DFT results

When Al2W3Ta3 [R32] is calculated with rev-vdW-DF2 (remark: doubtful: it includes the strain energy of another functional's geometry), the enthalpy of formation is -0.1 eV per atom.
When AuAgY2Ba2Te6 [Amm2] is calculated with r²SCAN, the enthalpy of formation is -1.5 eV per atom.
We ran GGA-PBEsol on Y2Sr2O5 [C2/m] and found that its enthalpy of formation is -3.3 eV per atom.
When Ga5InTe3Se3 [Cm] is calculated with rev-vdW-DF2, the enthalpy of formation is -0.4 eV per atom.
We ran r2SCAN-L on Ga2Au3Y [C2/m] (remark: doubtful: it includes the strain energy of another functional's geometry) and found that its enthalpy of formation is -0.5 eV per atom.
We ran rev-vdW-DF2 on WRh8 [I4/mmm] (remark: doubtful: it includes the strain energy of another functional's geometry) and found that its enthalpy of formation is -0.1 eV per atom.
We ran mBEEF on Zr3Y [P63/mmc] (remark: doubtful: it includes the strain energy of another functional's geometry) and found that its enthalpy of formation is 0.1 eV per atom.
When Ir6Y2B [Fm-3m] is calculated with r²SCAN, the enthalpy of formation is -0.7 eV per atom.
When NbRbAsO5Cl [P4/nmm] is calculated with r2SCAN+D3(BJ)-ATM, the enthalpy of formation is -2.1 eV per atom.
When PtSnZrSe3Te3 [Cm] is calculated with rVV10, the enthalpy of formation is -0.5 eV per atom.
When Ba2CN2Br2 [C2/m] is calculated with HSE, the enthalpy of formation is -1.6 eV per atom.
We ran PET-MAD-S 1.6 (machine-learned potential) on La2BaSe3 [P-3m1] and found that its enthalpy of formation is -2.3 eV per atom.
We ran GGA-PBEsol on Ba2Sr2SnS5 [Cm] and found that its enthalpy of formation is -1.8 eV per atom.
We ran GGA-PBEsol on A15 trimolybdenum silicide and found that its enthalpy of formation is -0.4 eV per atom. Experimentally, it has a formation enthalpy of -125.2 kJ/mol (298 K, combustion calorimetry).
When Rb2CaSn2Se4 [C2/m] is calculated with HSE, the enthalpy of formation is -1.1 eV per atom.
We ran r2SCAN+SOC on LaKSSe [R3m] (remark: doubtful: it includes the strain energy of another functional's geometry) and found that its enthalpy of formation is -2.2 eV per atom.